Simulation summary

Crystal	Symmetry	System	Functional	Remark	Highest zone-center phonon [cm-1]	lab value
yttrium platinum antimonide (YPtSb)	F4̄3m, #216	+1% isotropic strain within the (001) plane	PET-OMat-S (machine-learned potential)	without LO-TO splitting	177	-
BeTe₃	P4̄2₁m, #113	-	DFT (PBEsol)	without LO-TO splitting	334	-
lithium metasilicate (Li₂SiO₃)	Cmc2₁, #36	-1.6% isotropic strain within the (100) plane	DFT-LDA	without LO-TO splitting	1042	-
WOSe	P6̄m2, #187	-4.5% axial strain along [0001] at fixed cross-section	rev-vdW-DF2	without LO-TO splitting	675	-
Mg2GeO4	P-3m1	-1% biaxial strain in the (0001) plane	DFT (PBE)	without LO-TO splitting	752	unstrained Mg2GeO4 (Fd-3m): highest zone-centre phonon 777 cm⁻¹ (powder, Raman)
MnP-type palladium monosilicide	-	-	PET-OMat-S (machine-learned potential)	without LO-TO splitting	359	-
CrVLa₂O₆	P4/mmm, #123	-	SevenNet-0 (machine-learned potential)	without LO-TO splitting	621	-
Sn2GaTaO6	P4/mmm	-	SevenNet-l3i5 (machine-learned potential)	without LO-TO splitting	728	-
L21 InCu₂La	-	-1.5% uniaxial deformation along [111]	WC	without LO-TO splitting	175	-
lithium bromide (LiBr)	Fm3̄m, #225	cell parameters taken from LiCl	DFT (PBE)	without LO-TO splitting	268	LiBr (NaCl structure, Fm-3m): zone-centre TO phonon 179 cm⁻¹ (film, 200 K, infrared transmission)
Zn₂HgCdS₄	P3m1, #156	biaxially strained by +2.4% in the (0001) plane, cell otherwise fixed	Stillinger-Weber (force field)	without LO-TO splitting	424	-
boron nitride (BN)	-	2D sheet	DFT (PBEsol)	without LO-TO splitting	1359	-